PbSi2Ge3 in #8, (100) biaxial strain, ε∥ = +2.25%, ε⊥ = 0 by PBEsol -> average nearest-neighbor distance ⟨dNN⟩ 2.478 Å, shortest bond length from Pb to its first coordination sphere 2.667 Å, longest Pb–X distance (X = first-shell neighbor) 2.743 Å
CuBiF4 in #166 by PBE -> average volume per atom 14.8 Å^3/atom
ZrSiC2 in #160 by PBEsol -> a-axis lattice constant 3.284 Å, c-axis lattice parameter 16.87 Å, density 4.532 g/cm^3, average nearest-neighbor distance ⟨dNN⟩ 1.969 Å, shortest bond length from C to its first coordination sphere 1.895 Å, longest C–X distance (X = first-shell neighbor) 2.110 Å
K4CdP2 in #166 by HSEsol -> calculated band-gap energy 1.47 eV
Hf3SSe5 in #146, (0001) biaxial strain, ε∥ = +1%, ε⊥ = 0 by HSE06@PBE -> calculated minimum direct band gap 2.162 eV
NbLi in #221 by SCAN -> ΔEf 0.63 eV per atom
Ba2ZrTiO6 in #225 by MACE-MPA-0+D3(BJ) (machine-learned potential) -> average volume per atom 14.0 Å^3/atom
KNiF4 in #12 by PBE+U -> largest on-site spin moment 1.150 μB
Au2SbBi in P4/mmm by LDA -> DOS near EF (about ±0.2 eV) 0.486 states/eV per atom, Fermi-surface average of vF 8.786 10⁵ m/s
WMoSe2Te2 in #187 by LDA -> ΔEf -0.40 eV per atom
Mo2CrN3 in #148 by PBEsol -> a-axis lattice constant 4.835 Å, c-axis lattice parameter 16.37 Å, density 8.595 g/cm^3, average nearest-neighbor distance ⟨dNN⟩ 2.070 Å
cubic LuH2, -0.5% isotropic strain within the (111) plane by PBEsol -> calculated band-gap energy 0.00 eV [expt.: unstrained LuH2 (cubic fluorite, Fm-3m): band gap 0 eV (metallic, no gap)]
La2NiSiS6 in P4/mmm by PW91 -> DOS near EF (about ±0.2 eV) 0.302 states/eV per atom
ordered Ta0.5Nb0.5P in #44, -1% isotropic strain within the (001) plane by LDA -> calculated band-gap energy 0.00 eV
ordered Sc0.75In0.25N in #15 by PBE -> density 5.326 g/cm^3, average nearest-neighbor distance ⟨dNN⟩ 2.232 Å, a-axis lattice constant 6.457 Å, lattice parameter b 12.93 Å, c-axis lattice parameter 5.581 Å, lattice parameter β (conventional cell) 125.1 degrees
GdScO3 in Pnma, +0.8% uniaxial strain along [010] by PBEsol -> calculated band-gap energy 3.27 eV